Within GGA-PBEsol, HfSi2Ta2Zr (space group No. 107) (remark: without LO-TO splitting) is found to have a highest phonon wavenumber at q = 0 (without LO–TO splitting) of 364 cm⁻¹.
Within AM05, Al3FeMnZn (space group No. 139) is found to have a magnetic moment of 0.26 μ_B/atom.
PtCo2 (space group Cmcm) was studied in WC, where its magnetic moment equals 1.29 μ_B/atom.
Within r²SCAN, BMg3N3 (space group No. 123) (10 GPa) is found to have a relative change in volume ΔV/V_0 of -6.635 %.
Sr4Te3 (space group R-3m) was studied in GGA-PBEsol, where its incompressibility equals 27 GPa.
Within r²SCAN, Al3Cd3O2SSb3 (space group No. 8) is found to have a lowest ω_opt(Γ) (< 0 if imaginary) of 49.00 cm⁻¹.
Within optPBE-vdW, A15 Nb3Rh (-1% strain applied along the [110] axis) is found to have a calculated VBM–CBM gap of 0.00 eV. Experiment gives unstrained Nb3Rh (Pm-3n) a band gap of 0 eV (a metal, no gap).
Y2PdAg (space group P4/mmm) (+2% biaxial strain in the (110) plane, other dimensions held) was studied in PET-OMat-S (machine-learned potential), where its ΔE vs. the undeformed cell equals 9.095 meV per atom and its mean in-plane stress σ_∥ (positive = tensile) equals 3.010 GPa.